DFT results

crystal, symmetry, system, experimental value, method, remark, result
rhombohedral Ni3Sn2, "R-3m, #166", "(10-11) surface, 8.8 Å thick film", -, DFT (LDA), -, electron work function 4.61 eV
tetragonal CrMoTa4, "P4/mmm, #123", "(110) surface, 6.7 Å thick film", -, DFT-r2SCAN, -, electron work function 4.72 eV
monoclinic C2SiTa, "Cm, #8", "(010) surface, 4.9 Å thick film", -, r2SCAN+SOC, doubtful: it includes the strain energy of another functional's geometry, surface energy γ 2.01 J m-2
triclinic GeO8SiSnZr, "P1, #1", -, -, DFT-r2SCAN, -, electron effective mass m* 0.83 m0
triclinic Cu7NiZn4, "P-1, #2", "neutral Zn vacancy (VZn) (site 2 of 2), 24-atom supercell, referenced to the pure elements", -, DFT (LDA), doubtful: it includes the strain energy of another functional's geometry, ΔEf 1.58 eV
rhombohedral Cd3Mg2S3Te2, "R3m, #160", "(11-20) surface, 4.3 Å thick film", -, DFT-PBEsol, -, theoretical Eg (direct) 2.425 eV
bcc Fe, Im-3m, -, "ordered moment 2.2 μB (for Fe, by neutron scattering)", DFT (LDA), -, "near-Fermi-level density of states (DOS, window half-width ≈ 0.4 eV) 1.021 states/eV per atom; near-EF spin polarization 27.02 %; largest atomic spin magnetic moment 2.042 μ_B"
tetragonal BrOYb, "P4/nmm, #129", "2D form, 1L", -, r2SCAN+D4, -, cleavage energy 0.21 J m-2
Pb2CdO2I2, C2/m, "sheet, 1 layer", -, DFT-r2SCAN, doubtful, directionally averaged hole effective mass (harmonic mean) 0.824 m0
Rb2PdH4, P42/mnm, "(100) surface, 11.6 Å film", -, AM05, doubtful: it includes the strain energy of another functional's geometry, surface energy γ 0.18 J m-2
tetragonal ClSbSr4Te2, "I4/mmm, #139", -, -, DFT-PBEsol, -, volume per atom 34.9 Å^3/atom
monoclinic AlGaIn6N8, "Pm, #6", "neutral N vacancy (VN) (site 6 of 8), 32-atom simulation cell", -, DD-PBE0, "doubtful: the step to a band edge, which was taken from another method's bands, may not hold here", theoretical occupied-unoccupied gap 0.000 eV
tetragonal CrInPt6, "P4/mmm, #123", "neutral C interstitial defect (C_i), 32-atom simulation cell", -, DFT-r2SCAN, doubtful, total magnetization of the cell 11.78 μ_B
Mg4IrZn, I4/m, "Ag substituting for Ir, 1 in 10", -, mBEEF, doubtful: it includes the strain energy of another functional's geometry, substitution energy 0.90 eV
trigonal BeMgTe3Zn, "P3m1, #156", "(11-20) surface, 6.4 Å thick film", -, DFT-PBEsol, -, surface energy γ 0.34 J m-2
tetragonal Ga8PtY2, "P4/mmm, #123", "neutral Ga vacancy (VGa) (site 3 of 3), 33-atom simulation cell", -, DFT-PBEsol, -, "near-Fermi-level density of states (DOS, window half-width ≈ 0.4 eV) 0.342 states/eV per atom"
Rh2AgZn3, P4/mmm, -, -, HISS, -, theoretical band gap 0.00 eV
hexagonal BaIrO3, "P63mc, #186", "(10-10) surface, 19.8 Å thick film", -, MACE-MPA-0 (machine-learned potential), -, surface energy γ 0.54 J m-2
tetragonal AgCu4Zn5, "P4/mmm, #123", -, -, DFT-HSE06, -, "near-Fermi-level density of states (DOS, window half-width ≈ 0.2 eV) 0.212 states/eV per atom"
monoclinic MnTaTe2, "P21/c, #14", "2D form, 1L", -, rVV10, -, mean nearest-neighbor separation 2.544 angstrom; thickness d from the bottommost to the topmost atom 4.686 angstrom; unit-cell edge length a 6.269 angstrom; unit-cell parameter b 7.984 angstrom
monoclinic O2Zr, "P21/c, #14", "Mn dopant on a Zr site (MnZr), sublattice concentration 1/8", -, DFT-PBEsol, -, substitution energy 6.43 eV
rhombohedral Al4AsInP4, "R3m, #160", -, -, DFT-r2SCAN, -, formation enthalpy -0.63 eV atom⁻¹
tetragonal BrI4Na5, "I4/mmm, #139", "(110) surface, 12.7 Å thick film", -, HISS+SOC, -, theoretical Eg (direct) 4.833 eV
Y5PdAl4, P4/mmm, -, -, r2SCAN-L, -, "near-Fermi-level density of states (DOS, window half-width ≈ 0.4 eV) 0.494 states/eV per atom"